Computed values

| compound | symmetry | system | theory | remark | result | observed |
|---|---|---|---|---|---|---|
| LiYO2 | P4/nmm | on the lattice of LiBiO2 | r2SCAN+D3(BJ) | - | onset of strong absorption (10 per μm) 5.390 eV; reflectance at 589 nm 10.31 %; refractive index at 589 nm 1.946; extinction coefficient at 589 nm 0.002; refractive index at 193 nm 2.258; extinction coefficient at 193 nm 0.588 | - |
| Ga4NPAs2 | #25 | - | SOGGA11 | - | volume 18.8 Å³/atom | - |
| Cr2Ti2HfN5 | #160 | -2.4% biaxial strain in the (10-10) plane | PBEsol+DMFT | - | largest lasting moment of a d shell in the paramagnet 2.097 μB; largest instantaneous moment of a d shell 2.560 μB | - |
| YSc2InN | P4/mmm | +1.5% biaxial strain in the (100) plane | DFT-LDA | - | density of states within about 0.2 eV of the Fermi level 0.497 states/eV per atom | - |
| InRhRuHf | #215 | +1.5% biaxial strain in the (111) plane | r²SCAN | - | lattice constant a 6.459 Å; density 12.26 g/cm³; mean distance to the nearest neighbour 2.743 Å; shortest distance from Ru to its first shell of neighbours 2.715 Å; longest distance from Ru to its first shell of neighbours 2.809 Å; strain normal to the (111) plane -0.992 % | - |
| In3CuP2Te2 | #115 | - | PET-MAD-S 1.6+D3(BJ) (machine-learned potential) | - | volume 27.4 Å³/atom | - |
| B5P2Bi2Sb | #160 | -3.6% biaxial strain in the (11-20) plane | r²SCAN | - | energy relative to the unstrained cell 38.34 meV/atom; mean in-plane stress, positive in tension -10.79 GPa | - |
| CaSnC2O6 | R-3 | +3% biaxial strain in the (0001) plane, other dimensions held | r²SCAN | - | calculated band gap 4.01 eV | - |
| Li3FrS2 | #164 | - | HSE | - | calculated band gap 3.54 eV | - |
| Pt7Ge3Si | #187 | - | GAM | doubtful: it includes the strain energy of another functional's geometry | formation energy -0.34 eV/atom | - |
| β-Ga2Se3 | Cc | -0.5% uniaxial strain along [010] | HSE | - | volume 25.3 Å³/atom | unstrained Ga2Se3 (Cc): volume = 24.56 Å³/atom (diffraction) |
| WNi7 | Fm-3m | +2.4% uniaxial strain along [111], other dimensions held | HSE | - | calculated band gap 0.00 eV | - |